| Formula | Space group | Case | experiment | Method | Remark | Result |
|---|---|---|---|---|---|---|
| Y7ScIn8Te16 | R-3m, no. 166 | - | - | HSEsol | - | average volume per atom 32 Å³/atom |
| ferroelectric BaAl2O4 | - | - | - | DFT-r2SCAN | - | density 4.07 g/cm3; decomposition energy (negative if stable) -23 meV/atom; E_coh per atom 6.27 eV atom⁻¹ |
| Ga3AlN4 | Cm, no. 8 | mercury dopant on a gallium site (Hg_Ga) | - | the study of a defect (r2SCAN, against HSE06's band edges) | - | formation energy of the defect with the Fermi level at mid-gap, under growth conditions that favour it 4.68 eV |
| LaNiSb2 | P4/nmm, no. 129 | - | - | DFT-r2SCAN | - | magnetic moment per atom 0.0 Bohr magnetons per atom |
| Cu48Sn15Sb | Fmm2, no. 42 | - | - | DFT-r2SCAN | - | E_f 0.0 eV atom⁻¹ |
| Zn2OTe | I-42d, no. 122 | - | - | DFT-r2SCAN | - | K0 84 GPa |
| Ta4WSi3 | I4/mcm | - | - | DFT-r2SCAN | - | average volume per atom 15 Å³/atom |
| TbAu2Al2 | P4/nmm, no. 129 | (112) surface | - | RPBE | - | adsorption energy of atomic oxygen at the GGA-RPBE level -2.131 eV |
| Co2MnGa | P4/mmm | - | Co2MnGa (L21 full Heusler (Cu2MnAl type), Fm-3m): saturation moment per atom 1.012 μB (magnetometry) | DFT-r2SCAN | - | magnetic moment per atom 0.0 Bohr magnetons per atom |
| TiGeSi | Cmcm, no. 63 | - | - | DFT-r2SCAN | - | E_f -0.5 eV atom⁻¹ |
| CaB5O7F3 | Cmc21, no. 36 | - | - | DFT-HSE06 | - | calculated band gap Eg 8.8 eV |
| Tl3NbSe4 | I-43m, no. 217 | - | - | DFT-r2SCAN | no self-trapped carrier was found | stabilisation energy of the self-trapped hole relative to the delocalised hole 0.00 eV |
| vasilite (Pd16S7) | - | (110) surface | - | DFT-r2SCAN | - | r2SCAN molecular adsorption energy of H2O -0.90 eV |
| GdNi2Zn3 | P6/mmm, no. 191 | (20-21) surface | - | DFT-r2SCAN | - | work function Φ 3.8 eV |
| Ti32C24N8Cl | Cm, no. 8 | spin-restricted | - | DFT-r2SCAN | - | average volume per atom 10 Å³/atom |
| Cs2SiCl6 | Fm-3m, no. 225 | - | - | r2SCAN+rVV10 | - | average volume per atom 28 Å³/atom |